Lu3Ga5O12 (Ia-3d): theory against experiment

Band gap: calculated: DFT-r2SCAN 4.05 eV; DFT-HSE06 5.21 eV; G0W0 with spin-orbit coupling 5.86 eV; r2SCAN+rVV10 4.05 eV | lab: 5.53 eV (optical gap, 295 K, absorption onset)